With PBE, we obtain for cesium magnesium iodide [P6₃/mmc] a formation energy of -1.40 eV/atom.

With optB86b-vdW, we obtain for In₅Al₂GaSe₈ [C2] (remark: doubtful: it includes the strain energy of another functional's geometry) a formation energy of -0.55 eV/atom.

With PBEsol, we obtain for ScInN₂ [P4/mmm] a formation energy of -0.94 eV/atom.

Calculations on CuAu-ordered InGaSb2 [P-4m2] with MACE-MPA-0 (machine-learned potential) yield a formation energy of -0.13 eV/atom.

Calculations on MoCrSi2 [P21] with PET-OMat-S (machine-learned potential) yield a formation energy of -0.29 eV/atom.

With r2SCAN, we obtain for TiCo₄Ni₃Si₄ [Pm] (remark: doubtful: it includes the strain energy of another functional's geometry) a formation energy of -0.39 eV/atom.

With r2SCAN, we obtain for CoNi2Ag3 [Cm] (remark: doubtful: it includes the strain energy of another functional's geometry) a formation energy of 0.38 eV/atom.

With SevenNet-l3i5 (machine-learned potential), we obtain for Sc₂CuSiN₄ [P-6m2] a formation energy of -0.76 eV/atom.

Calculations on Ba₂ZrHfO₆ [P4/mmm] with PBE yield a formation energy of -3.34 eV/atom.

With PBE, we obtain for LaLuAl₂O₆ [P4/mmm] a formation energy of -3.15 eV/atom.

Calculations on a nanosheet of Ge₂N₂Te with PBEsol yield a formation energy of 0.27 eV/atom.

Calculations on HfZrSiGeO₈ [I-4m2] with MACE-MPA-0 (machine-learned potential) yield a formation energy of -3.01 eV/atom.

With rev-vdW-DF2, we obtain for GaInAsSb [R3m] a formation energy of -0.09 eV/atom.

With PBE, we obtain for a nanosheet of MnBiSbTe₄ a formation energy of -0.14 eV/atom.

Calculations on CoCuAl [Pmmm] with MACE-MPA-0 (machine-learned potential) yield a formation energy of 0.24 eV/atom.

Calculations on In4Al2B2Sb3As5 [Amm2] with PBEsol yield a formation energy of 0.05 eV/atom.

With PBEsol, we obtain for SrCaSn₂O₆ [P4/mmm] a formation energy of -2.25 eV/atom.

Calculations on InGaAlAs3 [Cm] with revTPSS (remark: doubtful: it includes the strain energy of another functional's geometry) yield a formation energy of -0.30 eV/atom.

With SevenNet-l3i5 (machine-learned potential), we obtain for normal spinel magnesium orthostannate a formation energy of -2.24 eV/atom.

With PBE, we obtain for K2Sn2CS [P3m1] a formation energy of 0.12 eV/atom.

Calculations on SnGeO₂ [Cmc2₁] with LDA (remark: doubtful: it includes the strain energy of another functional's geometry) yield a formation energy of -1.30 eV/atom.

With PBE, we obtain for Dy₂Co₃Sn₂Si₃ [Ibam] a formation energy of -0.50 eV/atom.

With r2SCAN, we obtain for CdNiO₂ [R-3m] (remark: doubtful: it includes the strain energy of another functional's geometry) a formation energy of -1.15 eV/atom.

Calculations on nickel selenide [P4/nmm] with r2SCAN (remark: doubtful: it includes the strain energy of another functional's geometry) yield a formation energy of -0.22 eV/atom. In experiments on NiSe (phase not stated), the formation enthalpy is -14.1 kcal/mol (298 K).

Calculations on a nanosheet of Ta₃TiSe₈ with r2SCAN (remark: doubtful: it includes the strain energy of another functional's geometry) yield a formation energy of -0.97 eV/atom.

With PBE, we obtain for rutile TiO2 [P42/mnm] a formation energy of -3.01 eV/atom. Experimentally, TiO2 (P42/mnm) has a formation enthalpy of -944 kJ/mol (rutile, 298 K).

With MACE-MPA-0 (machine-learned potential), we obtain for MgB2HfO6 [R-3] a formation energy of -3.01 eV/atom.

Calculations on lithium nickel oxide [P4/mmm] with PBE yield a formation energy of -1.12 eV/atom. Measurements on LiNiO2 (R-3m) find a formation enthalpy of -593.2 kJ/mol (powder, 298 K, high-temperature oxide melt drop solution calorimetry).

With PBE, we obtain for Zr₄V₄W₃Re [C2/m] a formation energy of -0.17 eV/atom.

Calculations on WReS₂Se₂ [P-6m2] with MS2 (remark: doubtful: it includes the strain energy of another functional's geometry) yield a formation energy of -0.39 eV/atom.

Calculations on Y₂CoAsO₇ [Imma] with PBE+U yield a formation energy of -2.72 eV/atom.

Calculations on Fe₂Pt₃Co₃ [P4mm] with PBEsol yield a formation energy of -0.10 eV/atom.